## GaAl₄N₅ (#71)
r2SCAN+D3(BJ)-ATM results
ΔHf: -1.2 eV per atom

## Sn₂GeSi₉ (#156)
DFT-LDA results
cell volume per atom: 22 Å³/atom

## ScNdSi (#139)
PBEsol+SOC results
DOS near EF (about ±0.2 eV): 4.227 states/eV per atom
maximum spin magnetic moment on a single atom: 3.155 μB
max. abs. orbital moment on a single atom: 3.650 μB

## InTe (R-3m)
rev-vdW-DF2 results
cell volume per atom: 36 Å³/atom
observed: InTe (Fm-3m): volume = 29.22 Å³/atom (diffraction)

## CdAg₂SiSe₃Te (#8), +3% biaxial strain in the (100) plane
PET-OMAD-S (machine-learned potential) results
wavenumber of the lowest-lying optical phonon at the Brillouin zone centre (negative if imaginary): 30.18 1/cm

## D022 Pd₃Ta, -1.5% biaxial strain in the (001) plane
DFT (PBEsol) results
remark: without LO-TO splitting
ω_max(Γ): 232 1/cm

## Co₂VTiAs₂ (#115)
r2SCAN meta-GGA results
crystallographic density Dx: 7.161 g cm⁻³
average nearest-neighbor distance: 2.397 Å
cell length a: 3.915 Å
lattice parameter c: 5.546 Å
average distance from the As site to its 4 nearest neighbors: 2.399 Å

## BaYAgS2Se (Cmcm)
r2SCAN meta-GGA results
electron effective mass: 0.78 m0

## Al2In2PAsSb2 (Cm)
DFT (PBEsol) results
remark: without LO-TO splitting
ω_max(Γ): 348 1/cm

## Bi₃AlGa₂ (#25)
DFT (PBEsol) results
bulk modulus: 42 GPa

## α-ZnP₂
DD-r2SCANH results
calculated bandgap: 2.2 eV
observed: band gap = 2.18 eV (single crystal, 293 K)

## Nb₂ZrSe₄Te₂ (#156)
r2SCAN+rVV10+SOC results
ΔHf: -1.0 eV per atom

## Rb2TlPO4 (I-42m)
mBJ results
remark: doubtful
hole eff. mass (directional harmonic avg.): 4.180 m0

## Ti3MoWAl (I4/mmm)
vdW-DF-C09 results
remark: doubtful: it includes the strain energy of another functional's geometry
ΔHf: -0.2 eV per atom

## Cu₂Si (#166)
MACE-MPA-0 (machine-learned potential) results
single-crystal elastic constant C11: 149.6 GPa
single-crystal elastic constant C12: 130.9 GPa
single-crystal elastic constant C13: 70.33 GPa
single-crystal elastic constant C33: 197.0 GPa
single-crystal elastic constant C44: 15.21 GPa

## SiGeC3 (Cm)
HSE06 hybrid DFT results
crystallographic density Dx: 4.436 g cm⁻³
average nearest-neighbor distance: 1.741 Å
cell length a: 15.67 Å
lattice parameter b: 3.051 Å
lattice parameter c: 4.461 Å
β (conventional cell): 106.3 degrees

## diamond (C), +1.5% biaxial strain in the (110) plane
rSCAN results
calculated Eg^dir: 5.444 eV
observed: unstrained C (diamond, Fd-3m): smallest direct gap = 7.3 eV

## W₂P (#140), on the lattice of W2B
TM results
DOS near EF (about ±0.2 eV): 0.522 states/eV per atom

## VLiI₃ (#194)
HSE06 hybrid DFT results
remark: not the ground state
ΔHf: -1.0 eV per atom

## Li6SbO5I (F-43m)
r2SCAN meta-GGA results
wavenumber of the lowest-lying optical phonon at the Brillouin zone centre (negative if imaginary): 86.97 1/cm
orientationally averaged electronic relative permittivity εr,∞: 3.319
long-wavelength index of refraction (isotropic average): 1.822
birefringence (ne − no): 0.000

## WSi₂C₃ (#156)
TM results
calculated bandgap: 0.0 eV

## In₄BAs₄Sb (#160)
DFT (PBEsol) results
wavenumber of the lowest-lying optical phonon at the Brillouin zone centre (negative if imaginary): 26.54 1/cm

## MgRb₂GeTe₄ (#121)
DFT (PBEsol) results
electron effective mass: 0.36 m0

## ZnRb₂GeSe₄ (#121)
DD-RSH-CAM results
calculated bandgap: 3.6 eV

## InScMg₂ (#123)
DFT (PBEsol) results
bulk modulus: 56 GPa

## Bi₂BaO₆ (#162)
r2SCAN meta-GGA results
remark: doubtful
hole eff. mass (directional harmonic avg.): 2.362 m0

## Pb₂Ru (#140), at 1.5 GPa
DFT (PBEsol) results
cell volume per atom: 21 Å³/atom

## CsRbIn2Cl6 (Cm)
r2SCAN meta-GGA results
cell volume per atom: 37 Å³/atom

## AlGaAsSb (#156)
revM06 results
calculated bandgap: 2.1 eV

## MgSiPSb (#9)
DFT (PBEsol) results
remark: doubtful
hole eff. mass (directional harmonic avg.): 0.258 m0

## Mo₃TaHf₂ (#99)
HSE06 hybrid DFT results
calculated bandgap: 0.0 eV

## SrGeBr₆ (#225)
r2SCAN+rVV10+SOC results
ΔHf: -1.2 eV per atom